DFT results

Cd5ZnO6 (Amm2)
functional: DFT (r2SCAN)
mean atomic volume: 14.6 Å³/atom

SiSn (Cm), (001)-plane biaxial strain: +0.75%
functional: PET-OMAD-S (machine-learned potential)
mean atomic volume: 26.7 Å³/atom

Cu3Sn (P63/mmc), +3% strain applied along the [1-100] axis
functional: r²SCAN+D3(BJ)-ATM
mean atomic volume: 14.0 Å³/atom
measured: unstrained Cu3Sn (Cmcm): volume 14.29 Å³/atom (293 K, diffraction)

In3Ga4As3Sb4 (R3m)
functional: DFT (PBE)
mean atomic volume: 29.9 Å³/atom

GaNbC2 (P63mc)
functional: DFT (PBE)
mean atomic volume: 13.6 Å³/atom

Cs2ZnSeSO6 (R-3m), (0001)-plane biaxial strain: +1%
functional: MACE-MPA-0 (machine-learned potential)
mean atomic volume: 18.5 Å³/atom

NiCu3 (R-3m), -1% biaxial strain in the (0001) plane
functional: DFT (PBE)
mean atomic volume: 11.4 Å³/atom

AgRu (Pmma)
functional: DFT (PBEsol)
mean atomic volume: 15.1 Å³/atom

GeSb2Se4 (I-4m2)
functional: MACE-MPA-0 (machine-learned potential)
mean atomic volume: 26.5 Å³/atom

Hf3ZrO8 (Amm2)
functional: SevenNet-l3i5 (machine-learned potential)
mean atomic volume: 11.4 Å³/atom

Pb2SSe (R-3m), (0001)-plane biaxial strain: +1.5%
functional: PW91
mean atomic volume: 28.8 Å³/atom

CuZnS2 (Pmc21), -0.75% strain applied along the [100] axis
functional: DFT (PBE)
mean atomic volume: 19.0 Å³/atom